First-principles data

[r2SCAN] Na2Zn2AsP (space group P-4m2): enthalpy of formation = -0.38 eV/atom
[r2SCAN] CrCsO6S (space group P312, No. 149): theoretical density = 3.966 g/cm³, average nearest-neighbor distance ⟨dNN⟩ = 1.839 Å, lattice parameter along the a axis = 4.741 Å, c lattice constant = 6.732 Å, ⟨d⟩ from the Cr site to its 6 NNs = 1.859 Å
[r²SCAN+rVV10] Mo2SeTe7W2 (space group Cm, No. 8) (remark: doubtful: two programs disagree under rev-vdW-DF2): hole effective mass mh* harmonically averaged over directions = 1.555 m₀
[PET-OMat-S (machine-learned potential)] O3Sr2V (space group C2/m, No. 12): Voigt–Reuss–Hill shear modulus = 61.69 GPa, modulus of elasticity (Hill average) = 153.8 GPa, polycrystalline Poisson's ratio ν (Hill average) = 0.247, longitudinal wave velocity of the polycrystalline aggregate = 5.992 km/s, vt (polycrystal) = 3.474 km/s, θD^el = 467.0 K
[PBEsol] Al3Ti2W (space group Amm2, No. 38): electronic DOS in a window of about ±0.2 eV centered on the Fermi energy = 0.692 states/eV per atom
[BEEF-vdW] D019 Fe3Ge (space group P63/mmc): magnetization M = 1.64 μ_B/atom [experiment: saturation moment per atom = 1.65 μB (hexagonal D0_19 (ε), 0 K)]
[PBEsol] BiGeScTe4, atomically thin sheet (remark: doubtful): EA = 4.80 eV
[HSE06] Ga2CuAgO4 (space group P-6m2): computed electronic band gap = 1.71 eV
[LDA] MgNiRh6 (space group C2/m, No. 12): maximum local spin moment = 0.000 μB
[SevenNet-0 (machine-learned potential)] pyrite-type O2Pb: enthalpy of formation = -0.81 eV/atom [experiment: O2Pb (tetragonal, P42/mnm): formation enthalpy = -0.9584 eV/atom (298 K)]
[HSE12] rhombohedral Al4C3 (space group R-3m, No. 166): computed electronic band gap = 2.45 eV [experiment: band gap = 2.3 eV (single crystal, optical absorption)]
[PBEsol] Co3FeMnNi2Pt (space group P2/m, No. 10), (001)-plane biaxial strain: +1.2%: volume per atom = 11.5 Å³/atom
[r2SCAN] CNbTi (space group P3m1, No. 156), 25% unlike-species pairs, P3m1 ordering: theoretical density = 6.208 g/cm³, average nearest-neighbor distance ⟨dNN⟩ = 2.156 Å, lattice parameter along the a axis = 3.090 Å, c lattice constant = 19.77 Å
[PBEsol] Cs2HfNa2Se4 (space group C222, No. 21), at the lattice parameters of Cs2Ag2HfSe4: hole effective mass mh* harmonically averaged over directions = 1.131 m₀
[vdW-DF] BiO2Y2 (space group I4/mmm, No. 139): electronic DOS in a window of about ±0.2 eV centered on the Fermi energy = 0.130 states/eV per atom
[GFN1-xTB (tight binding)] NbPt2SSe5 (space group P3m1), at 2 GPa: volume per atom = 17.3 Å³/atom
[PBEsol] Ni8CuRhAl10 (space group I4/mmm), +3% biaxial strain in the (001) plane: volume per atom = 12.3 Å³/atom
[r2SCAN] AsAuSb (space group P213, No. 198), at the lattice parameters of AuBiAs: computed electronic band gap = 0.00 eV
[r2SCAN] Ag3CuLaSi2 (space group Amm2, No. 38), (001)-plane biaxial strain: -1.5%: computed electronic band gap = 0.00 eV
[rVV10] HgSeSnTe (space group Amm2, No. 38), at the lattice parameters of PbSnSeTe: computed electronic band gap = 0.00 eV
[AM05] Bi2CuNaO2Se2 (space group P-4m2, No. 115): electron effective mass = 0.13 m₀
[PBEsol] Bi2ClS4Y (space group C2/m, No. 12): hole effective mass mh* harmonically averaged over directions = 0.724 m₀, Voigt–Reuss–Hill shear modulus = 29.41 GPa, modulus of elasticity (Hill average) = 74.55 GPa, polycrystalline Poisson's ratio ν (Hill average) = 0.267, longitudinal wave velocity of the polycrystalline aggregate = 3.955 km/s
[MS0] Be2Hf (space group P6/mmm): electronic DOS in a window of about ±0.2 eV centered on the Fermi energy = 0.518 states/eV per atom, average band velocity magnitude at EF = 4.999 10⁵ m/s
[HSE06] MgCu2O3 (space group Cmmm) (remark: doubtful: it includes the strain energy of another functional's geometry): enthalpy of formation = -0.98 eV/atom
[WC] GeMn2W (space group P4/mmm, No. 123), (001)-plane biaxial strain: +2.25%: volume per atom = 12.9 Å³/atom
[rev-vdW-DF2] MgO6Si2Sn (space group R-3, No. 148), 75% unlike-species pairs, R3 ordering: electron effective mass = 1.16 m₀
[PBEsol] InNi4 (space group Imma, No. 74): lowest optical phonon frequency at Γ (imaginary shown as negative) = 44.58 cm^-1
[HSE06] CrP (space group I41md, No. 109), at the lattice parameters of VP: computed electronic band gap = 0.00 eV
[PBEsol] GaLiPtTi (space group F-43m, No. 216) (remark: without LO-TO splitting): highest Γ-point phonon frequency = 421 cm^-1
[LDA (VWN)] Pd7V3 (space group C2/m, No. 12), ISPIN = 1 (remark: doubtful: it includes the strain energy of another functional's geometry): ΔE with respect to the FM-initialized state = -107.7 meV per V atom
[PBEsol] Ni2O4Si spinel, uniaxial strain ∥ [111]: -1%: maximum local spin moment = 1.553 μB, E_strained − E_unstrained = 0.700 meV per atom, uniaxial stress (+ tensile, − compressive) = -2.248 GPa [experiment: unstrained Ni2O4Si (Pnma): ordered moment = 2.03 μB (for Ni, 2 K, neutron powder diffraction)]
[LDA] GePt3W2 (space group Cm, No. 8) (remark: doubtful: it includes the strain energy of another functional's geometry): enthalpy of formation = -0.12 eV/atom